Simulation summary

Formula  Symmetry  Functional  Remark  Estimated lowest 4f→5d absorption energy of Ce³⁺ [eV]
Li3GdI3Br3  Cm, No. 8  r2SCAN+U ΔSCF, scaled to measurement  -  3.22
GdHO  F-43m, No. 216  r2SCAN+U ΔSCF, scaled to measurement  -  2.49
LiLuCl4  P2/c, No. 13  r2SCAN+U ΔSCF, scaled to measurement  -  3.66
Gd(OH)2Cl  P21/m  r2SCAN+U ΔSCF, scaled to measurement  -  3.97
BaGe4O9  P321, No. 150  r2SCAN+U ΔSCF, scaled to measurement  -  3.99
hexagonal BaAl2O4  P63  r2SCAN+U ΔSCF, scaled to measurement  in a strongly distorted host  3.83
BaLaGaO4  P212121  PBEsol ΔSCF, scaled to measurement  -  3.24
Sr4SnO6  R-3c, No. 167  r2SCAN+U ΔSCF, scaled to measurement  -  2.55
high-temperature BaSiO3  -  PBEsol ΔSCF, scaled to measurement  -  3.71
Li2SrSiS4  I-42m, No. 121  r2SCAN+U ΔSCF, scaled to measurement  -  3.22
CaYO(BO3)  Pnma, No. 62  r2SCAN+U ΔSCF, scaled to measurement  -  3.02
CaGa2B2O7  Cmcm, No. 63  r2SCAN+U ΔSCF, scaled to measurement  -  4.07
LaI2F  P63/mmc  PBEsol ΔSCF, scaled to measurement  -  3.72
Sr2Zr7O16  R-3, No. 148  r2SCAN+U ΔSCF, scaled to measurement  -  3.21
K5La4Si4O16F  I-4, No. 82  r2SCAN+U ΔSCF, scaled to measurement  -  3.99
CsGdMgS3  Cmcm, No. 63  PBEsol ΔSCF, scaled to measurement  -  2.92
sodalite-type Sr4Al6O12Se  -  r2SCAN+U ΔSCF, scaled to measurement  -  3.80
BaSBr  Immm, No. 71  r2SCAN+U ΔSCF, scaled to measurement  -  2.79
Sr2Sn(OH)8  P21/c  r2SCAN+U ΔSCF, scaled to measurement  -  3.68
NaCaLuF6  P3  r2SCAN+U ΔSCF, scaled to measurement  -  5.07
La2O2(O2)  C2/m, No. 12  PBEsol ΔSCF, scaled to measurement  -  3.15
YScSi2O7  C2, No. 5  r2SCAN+U ΔSCF, scaled to measurement  -  3.47
KNa2GdI6  R3, No. 146  r2SCAN+U ΔSCF, scaled to measurement  -  3.21
SrSc4Si5O17  P21/m, No. 11  r2SCAN+U ΔSCF, scaled to measurement  -  4.18